Calculated properties

## Bi₂SbS₃ (P3̄m1), 0.5 GPa
DFT-PBE results
volume: 24.9 Å³/atom

## ordered FeSe₀.₅Te₀.₅ (P6̄m2), uniaxial strain ∥ [11̄00]: +3%
SevenNet-l3i5 (machine-learned potential) results
volume: 17.0 Å³/atom

## GeScSbTe₄ (I4̄m2)
DFT (LDA) results
volume: 29.3 Å³/atom

## wurtzite InAs (P6₃mc)
GFN1-xTB (tight binding) results
volume: 28.1 Å³/atom
measured: InAs (F-43m): volume = 27.79 Å³/atom (diffraction)

## Tl₂Ba₂CuO₆ (I4/mmm)
DFT-PBE results
volume: 16.5 Å³/atom
measured: Tl2Ba2CuO6 (Cmce): volume = 15.87 Å³/atom (diffraction)

## Zr₂N₂O (P2₁/m), initialized in the P1̄ phase
SevenNet-l3i5 (machine-learned potential) results
volume: 13.1 Å³/atom

## Sr2ZrHfO6 (P4/mcc)
MACE-MPA-0 (machine-learned potential) results
volume: 14.2 Å³/atom

## hexagonal close-packed Pd, under biaxial strain of -1% in the (101̄0) plane
DFT-r2SCAN results
volume: 15.0 Å³/atom
measured: unstrained Pd (Fm-3m): volume = 14.75 Å³/atom (diffraction)

## RuPt₂NiSi₂ (R3̄m), 20 GPa
PET-OMat-S (machine-learned potential) results
volume: 12.6 Å³/atom

## HfNbTi₂O₈ (Pmmm), 4 GPa
DFT-PBEsol results
volume: 11.1 Å³/atom

## RuNi₂Al₆ (P3̄m1)
PET-OMat-S (machine-learned potential) results
volume: 15.8 Å³/atom

## Co₃PtSi₄ (R3)
DFT-r2SCAN results
volume: 11.5 Å³/atom

## PbSiAs₂ (R3m)
rev-vdW-DF2 results
volume: 29.3 Å³/atom

## demicheleite-(I) (BiSI) (Pnma)
SevenNet-l3i5+D3(BJ) (machine-learned potential) results
volume: 29.7 Å³/atom
measured: volume = 29.62 Å³/atom (diffraction)

## Ge₆S₅Se (P3̄m1)
DFT-PBEsol results
volume: 19.4 Å³/atom

## PbAs2O6 (P-31m)
MACE-MPA-0 (machine-learned potential) results
volume: 13.3 Å³/atom

## Zr₃SiO₈ (Immm)
revPBE results
volume: 11.9 Å³/atom

## AuCdPb8 (C222)
MACE-MPA-0 (machine-learned potential) results
volume: 31.0 Å³/atom

## Hf₃P₂S₃ (P6̄2m), under biaxial strain of +0.5% in the (0001) plane
MACE-MPA-0 (machine-learned potential) results
volume: 19.1 Å³/atom

## Mg₂PrNi₉ (R3̄m)
DFT-PBE results
volume: 13.6 Å³/atom

## CrCuAl₂₄ (C2/m)
DFT-PBE results
volume: 16.5 Å³/atom

## KLaHfTiO₆ (F4̄3m)
DFT-PBEsol results
volume: 12.6 Å³/atom

## Ta₂NbN₃ (P6̄2m), uniaxial strain ∥ [0001]: +1%
DFT-PBEsol results
volume: 11.3 Å³/atom

## TaMo (Cmmm), +2.25% biaxial strain in the (100) plane
DFT-PBE results
volume: 17.4 Å³/atom

## CoNiSi4 (R-3m)
DFT (LDA) results
volume: 12.3 Å³/atom

## ZnSnN₂ (F4̄3m)
PET-OMat-S+D3(BJ) (machine-learned potential) results
volume: 13.7 Å³/atom

## NaMoSO (R3m), under biaxial strain of +2% in the (0001) plane
DFT-PBEsol results
volume: 13.7 Å³/atom

## FeO (Fm3̄m), initialized in the R3̄m phase
MACE-MPA-0 (machine-learned potential) results
volume: 11.1 Å³/atom
measured: volume = 10.12 Å³/atom (298 K, diffraction)

## SrAl₂ZrO₆ (R32), 4 GPa
rigid-ion Morse (force field) results
volume: 10.2 Å³/atom

## Al₂SeTe₂ (R3̄m)
DFT (LDA) results
volume: 24.7 Å³/atom

## Sn₄Ge₇Si (P3m1), under biaxial strain of +0.8% in the (0001) plane
DFT (LDA) results
volume: 25.8 Å³/atom

## ordered Ge₀.₂Si₀.₈ (R3m), under biaxial strain of +1% in the (101̄0) plane
DFT-PBEsol results
volume: 20.8 Å³/atom